DFT results

[r2SCAN meta-GGA] ZnVO6P (No. 1): computed smallest valence-to-conduction band separation at the same k-point = 3.45 eV
[r2SCAN meta-GGA] CuTi3 (No. 123): maximum local moment m_max = 1.16 μB, magnetization = 0.75 T, magnitude of the spin polarisation P at the Fermi energy = 18 %, FM stabilisation energy against the most favourable competing order = 35 meV per magnetic atom
[r2SCAN meta-GGA] TlAgTe (Pnma): ρ = 8.54 g/cm³, energy above the convex hull of competing phases = -11 meV/atom, cohesive energy E_c = 2.67 eV atom⁻¹
[HSE06 hybrid DFT] BrCl (No. 63): computed smallest valence-to-conduction band separation at the same k-point = 3.08 eV
[r2SCAN+rVV10] CsHBr2 (No. 64): computed band gap = 5.1 eV
[r2SCAN+rVV10] PNO5 (Pnma): E_form = -1.1 eV atom⁻¹
[HSE06 hybrid DFT] CuLiS (No. 166): E_form = -0.9 eV atom⁻¹
[a calculation of effective masses (r2SCAN on HSE06's structure, without spin-orbit coupling)] GaTlS2 (No. 140): minimum eigenvalue of the hole effective-mass tensor = 0.57 mₑ, m_h* along the heaviest direction = 7.53 mₑ, energy separation between the highest and second-highest valence bands at the VBM k-point = 0.70 eV, minimum interband spacing to the next-higher band over near-edge electron states = 2.49 eV, smallest energy separation to the next band among states near the valence band maximum = 0.62 eV
[r2SCAN, from the optical spectrum] CaAu6Ge2 (P4/mmm): plasma frequency of the conduction electrons = 5.70 eV
[r2SCAN meta-GGA] PaCl5 (No. 12), spin-paired calculation: volume = 33 A^3/atom; vs experimental value: PaCl5 (C2/c): volume = 30.38 Å³/atom (diffraction)
[HSE06 hybrid DFT] Hg2BaRb2F4 (No. 12): computed band gap = 2.2 eV
[r2SCAN+rVV10] HgBi2Pb2Te5 (No. 166): volume = 34 A^3/atom
[r2SCAN meta-GGA] Sr4Re7O28Cl (P1): volume = 20 A^3/atom
[r2SCAN meta-GGA] BeZnSi2O6 (No. 5): magnetic moment per atom = 0.0 μB per atom
[strained cells' stresses (r2SCAN+D4)] PtI2 (No. 14), temperature: 300, carriers: electrons, doping: 19: longitudinal modulus C_L as entered in AMSET = 28 GPa
[r2SCAN meta-GGA] Bi2O2S (No. 58): magnetic moment per atom = 0.0 μB per atom
[r2SCAN+rVV10] MgF2 (No. 87) (remark: without LO-TO splitting): highest optical phonon frequency at Γ = 577 cm⁻¹; vs experimental value: MgF2 (rutile, P42/mnm): highest zone-centre phonon = 511.2 cm⁻¹ (single crystal, 300 K, Raman spectroscopy)
[PBEsol, harmonic] Er3TlB (Pm-3m): PBEsol frequency of the lowest zone-center optical mode (imaginary given as negative) = 45 cm⁻¹, highest Γ-point phonon frequency without LO-TO splitting (PBEsol) = 398 cm⁻¹, min ω_ph(q) over cell-doubling q (PBEsol, < 0 if imaginary) = -15 cm⁻¹, most negative imaginary-mode wavenumber calculated with the PBEsol functional (0 if none) = -15 cm⁻¹, highest phonon frequency calculated with PBEsol = 501 cm⁻¹, octahedral tilt mode frequency (PBEsol, negative if imaginary) = -15 cm⁻¹
[r2SCAN+D4] PbFCl-type LaOCl: ρ = 5.42 g/cm³, energy above the convex hull of competing phases = -215 meV/atom; vs experimental value: density = 5.41 g/cm³ (PbFCl type, X-ray density from lattice constants, X-ray diffraction)
[HSE06 hybrid DFT] SnHg3F6 (No. 14): computed band gap = 3.4 eV
[HSE06 hybrid DFT] ZrNa2F6 (No. 162): computed smallest valence-to-conduction band separation at the same k-point = 9.36 eV
[r2SCAN meta-GGA] Al16Pd9 (No. 225): E_form = -0.7 eV atom⁻¹
[r2SCAN meta-GGA] Nd2Si2O7 (P21/c): compression modulus = 111 GPa
[HSE06 hybrid DFT] BiGeO6As (No. 1): magnetic moment per atom = 0.0 μB per atom